AgNi$_{2}$Pt$_{3}$ (P4/mmm) was studied in DFT (LDA) (remark: doubtful), where its formation energy equals -0.03 eV/atom. Within MACE-MPA-0 (machine-learned potential), HfZrSn2Se8 (I-4m2) is found to have a formation energy of -0.62 eV/atom. CHf$_{6}$O$_{2}$ (P-31m) was studied in MS1 (remark: doubtful: it includes the strain energy of another functional's geometry), where its formation energy equals -1.38 eV/atom. CdMg$_{2}$PbSe$_{6}$Zn$_{2}$ (Cm) was studied in DFT-PBEsol, where its formation energy equals -0.74 eV/atom. Within RPA@r2SCAN, N$_{2}$Zn (C2/m) is found to have a formation energy of 0.32 eV/atom. Pb4CdS3Se2 (R3m) was studied in DFT-r2SCAN, where its formation energy equals -0.68 eV/atom. Within DFT-r2SCAN, RuSi$_{2}$Y$_{2}$ (P4/mbm) is found to have a formation energy of -0.83 eV/atom. Within DFT-PBEsol, AuBr$_{3}$FKRb (Pm) is found to have a formation energy of -1.38 eV/atom. Within PET-OMAD-S (machine-learned potential), CMgY$_{3}$ (Pm-3m) is found to have a formation energy of -0.26 eV/atom. Within DFT-HSE06, Ge$_{3}$Pt$_{2}$Zr (Pm) is found to have a formation energy of -0.45 eV/atom. Within r2SCAN+SOC, HfSnV (I4/mmm) is found to have a formation energy of -0.23 eV/atom. AlSnZnZr (Pmmm) was studied in DFT-PBEsol, where its formation energy equals -0.35 eV/atom. Within DFT (LDA), CuIrZnZr (I-4m2) is found to have a formation energy of -0.41 eV/atom. GeSi$_{2}$Y$_{2}$ (Immm) was studied in optB88-vdW, where its formation energy equals -0.71 eV/atom. Within HSE06+D3(BJ), Cl$_{3}$INV (P-1) is found to have a formation energy of -0.80 eV/atom. Within DFT (LDA), Ni$_{5}$Ta (F-43m) is found to have a formation energy of -0.27 eV/atom. AlAsSeSi (P3m1) was studied in rVV10, where its formation energy equals -0.39 eV/atom. Within rVV10, Pb$_{2}$S$_{3}$Se$_{3}$Ti (P3m1) is found to have a formation energy of -0.41 eV/atom. Within DFT-PBEsol, PdSn$_{2}$ (Fm-3m) is found to have a formation energy of -0.43 eV/atom. In the lab, PdSn2 (I41/acd) shows a formation enthalpy of -150 kJ/mol, or -0.518 eV per atom (at 300 K, by direct drop calorimetry). Within DFT-r2SCAN, AuYZr$_{2}$ (P4mm) is found to have a formation energy of -0.35 eV/atom. Within DFT-r2SCAN, Al$_{4}$ScV$_{2}$ (I4/mmm) is found to have a formation energy of -0.42 eV/atom. Within DFT-r2SCAN, GaOPS$_{2}$Se (P1) is found to have a formation energy of -0.87 eV/atom. Within r2SCAN-L, InGaBAs3 (Cm) (remark: doubtful: it includes the strain energy of another functional's geometry) is found to have a formation energy of -0.13 eV/atom. GaPd$_{8}$ (I4/mmm) was studied in DFT-HSE06, where its formation energy equals -0.31 eV/atom.